HSE predicts that ScIrRh6 (space group Fm-3m) has a computed band gap of 0.00 eV.

rev-vdW-DF2 gives BaCaBiBr (space group R-3m) an elastic constant C33 of 37.92 GPa, an elastic constant C44 of 17.43 GPa, a Poisson's ratio (Hill average) of 0.298, a longitudinal speed of sound in a polycrystal of 3.035 km/s, a transverse speed of sound in a polycrystal of 1.629 km/s and an elastic Debye temperature of 157.5 K.

GGA-PBEsol gives Mo3RuN4 (space group P-3m1) a lowest optical phonon at the zone centre (negative if imaginary) of 60.07 cm⁻¹.

HSE12 gives Ti3Mo2Si2C7 (space group R3m) ((0001) in-plane biaxial strain of -0.75%) a computed band gap of 0.00 eV.

r²SCAN predicts that ordered PdAl0.75In1.25 (space group P-43m) has a formation energy of -0.47 eV/atom.

LAK predicts that TiPd2 (space group I4/mmm) (uniaxial strain ∥ [100]: +1%) has a density of states within about 0.2 eV of the Fermi level of 0.584 states/eV per atom, a mean Fermi velocity of 3.301 10⁵ m/s and a uniaxial stress, positive in tension of -1.722 GPa.

AM05 predicts that HfTi2GaB (space group P4/mmm) has a density of states within about 0.2 eV of the Fermi level of 0.620 states/eV per atom.

r²SCAN gives NbAu2Ag (space group P4/mmm) a computed band gap of 0.00 eV.

LDA predicts that TaAl2 (space group Cmmm) has a density of states within about 0.2 eV of the Fermi level of 0.449 states/eV per atom.

GGA-PBEsol predicts that ordered In0.2Al0.8Sb (space group Imm2) has a bulk modulus of 51 GPa.

GGA-PBEsol predicts that ordered In0.4Ga0.4Al0.2N (space group R3m) has a computed band gap of 0.48 eV.

HSE predicts that LuCuSi (space group P63mc) has an elastic constant C33 of 102.9 GPa, an elastic constant C44 of 85.27 GPa, a Poisson's ratio (Hill average) of 0.220, a longitudinal speed of sound in a polycrystal of 4.718 km/s, a transverse speed of sound in a polycrystal of 2.828 km/s and an elastic Debye temperature of 358.9 K.

GGA-PBEsol predicts that inverse Heusler Mn2RuSn (space group F-43m) has a mean Fermi velocity of 1.359 10⁵ m/s, a spin polarisation near the Fermi level of -10.07 % and a largest spin moment on one atom of 2.948 μB.

TM gives BeGeN2 (space group I-42d) (+1.6% biaxial (100) strain at constant perpendicular cell length) an energy relative to the unstrained cell of 6.278 meV/atom and a mean in-plane stress, positive in tension of 7.158 GPa.

optPBE-vdW predicts that Ti6Co4CuAg (space group I4/mmm) has a formation energy of -0.25 eV/atom.

AM05 predicts that Ba2AuAs (space group R-3m) has a volume of 36.9 Å³/atom.

optPBE-vdW predicts that Ni3Sb (space group P6_3/mmc) has a density of states within about 0.4 eV of the Fermi level of 0.896 states/eV per atom and a highest zone-centre vibration of the computed cell of 240.2 cm⁻¹.

r²SCAN predicts that MoVSe4 (space group P-6m2) (remark: doubtful: it includes the strain energy of another functional's geometry) has a formation energy of -0.79 eV/atom.

r²SCAN predicts that PbMnF6 (space group R-3) (remark: without LO-TO splitting) has a highest zone-center phonon of 603 cm-1.

Hartree-Fock gives PbSn2Se2Te (space group P3m1) (remark: doubtful: the cell may not be fully relaxed) a computed band gap of 4.19 eV.

LDA predicts that ZrTi2AgN (space group P4/mmm) has a bulk modulus of 185 GPa.

GGA-PBEsol gives ZrMo5Ge2 (space group P-4m2) a volume of 15.4 Å³/atom.

HSE12 predicts that CaMg2Ag3 (space group P4/mmm) (remark: without LO-TO splitting) has a highest zone-center phonon of 206 cm-1.

TM predicts that Y3Sc2InN6 (space group C2/m) has a hole mass (harmonic mean over directions) of 0.462 m_e.

M06-SX predicts that GaAl2P2As (space group P3m1) ((0001) in-plane biaxial strain of +1.5%) has a computed smallest direct gap of 2.356 eV.

AM05 gives alpha-Sr2VO4 ((100) in-plane biaxial strain of +0.8%) a computed band gap of 0.00 eV. Experiment gives Sr2VO4 (I4/mmm) a band gap of 0.2 eV (film, optical conductivity).

HSE gives ordered AuAlS0.5Se1.5 (space group C2) (remark: without LO-TO splitting) a highest zone-center phonon of 394 cm-1.

r²SCAN predicts that VMo2S5Se (space group P3m1) (remark: doubtful: it includes the strain energy of another functional's geometry) has a formation energy of -0.97 eV/atom.

revTPSS predicts that gamma′-Ni3Al (space group Pm-3m) (uniaxial strain ∥ [001]: +1%) has a density of states within about 0.2 eV of the Fermi level of 0.718 states/eV per atom, a mean Fermi velocity of 2.699 10⁵ m/s, a spin polarisation near the Fermi level of -55.92 % and a largest spin moment on one atom of 0.293 μB. In experiments on unstrained Ni3Al (cubic Cu3Au type (L1_2), Pm-3m), the ordered moment is 0.075 μB (for Ni, magnetisation).

GGA-PBEsol gives TaRh (space group P4/mmm) a lowest optical phonon at the zone centre (negative if imaginary) of 139.9 cm⁻¹, a resistivity from phonons at 300 K (in the basal plane) of 13.07 μΩ cm, a resistivity from phonons at 300 K (along c) of 11.54 μΩ cm, an electron-phonon coupling constant λ of 0.640 and an electrons' mean free path at 300 K of 6.193 nm.

BEEF-vdW predicts that HfMoB4 (space group Immm) has a volume of 9.3 Å³/atom.

HSE predicts that 2H-Si0.5Ge0.5 (sheared by +2.4% between the [11-20] and [0001] axes) has a mean distance to the nearest neighbour of 2.393 Å, a shortest distance from Si to its first shell of neighbours of 2.393 Å and a longest distance from Si to its first shell of neighbours of 2.416 Å.